Simulation summary

| crystal | space group | case | functional | remark | calculated energy gap [eV] | experiment |
|---|---|---|---|---|---|---|
| Cd2ZnHgS2Se2 | R3m | SL with (m, n) = (1, 1) | DFT-PBE | doubtful: the gap is so narrow that the bands may be crossed or inverted | 0.08 | - |
| stannite Cu2MnSnS4 | I-42m | - | RPBE | - | 0.00 | band gap 1.59 eV (stannite, direct) |
| KGeSb | P63mc | - | GW (G0W0 from PBE) | - | 0.41 | - |
| WMoSe4 | P-6m2 | - | GFN1-xTB (tight binding) | doubtful: it relaxed to a cell whose proportions differ from the given one's by over 8% | 1.10 | Mo0.5W0.5Se2 (monolayer, P63/mmc): optical gap 1.57 eV (monolayer, 300 K, photoluminescence) |
| Bi2Se3 | - | sheet, two layers, parallel, Se over Se | DFT-HSE06 | - | 1.17 | - |
| CuNi | P4/mmm | SL with (m, n) = (3, 3) | DFT-PBE | - | 0.00 | - |
| Sn2Ge2TeSSe2 | Pm | SL with (m, n) = (1, 1) | rev-vdW-DF2 | - | 0.52 | - |
| cadmium fluoride (CdF2) | - | sheet, bilayer, 180° twist, F on top of F | DFT-HSE06 | - | 5.66 | - |
| K2AgAs | Cmcm | - | DFT-HSE06 | - | 1.64 | - |
| AlAg | Pbcm | SL with (m, n) = (2, 2) | DFT-PBEsol | - | 0.00 | - |
| ZrSnSe2S2 | Cmm2 | SL with (m, n) = (4, 4) | DFT-PBE | - | 0.00 | - |
| ZrNbCN | Pmm2 | 2 + 2 superlattice | WC | - | 0.00 | - |
| In2AlGaP4 | Pc | 2 + 2 superlattice | GLLB-SC | - | 2.03 | Al0.25Ga0.25In0.5P (alloy, F-43m): band gap 2.25 eV (disordered alloy, at direct-indirect crossover composition) |
| 2H-CuScO2 | P63/mmc | - | DFT-PBEsol | - | 2.30 | CuScO2 (phase not stated): optical gap 3.3 eV |
| Ti2MoWC2 | P3m1 | SL with (m, n) = (1, 1) | DFT (LDA) | - | 0.00 | - |
| HfZrGeSiO8 | P2 | SL with (m, n) = (2, 2) | DFT-PBEsol | - | 4.16 | - |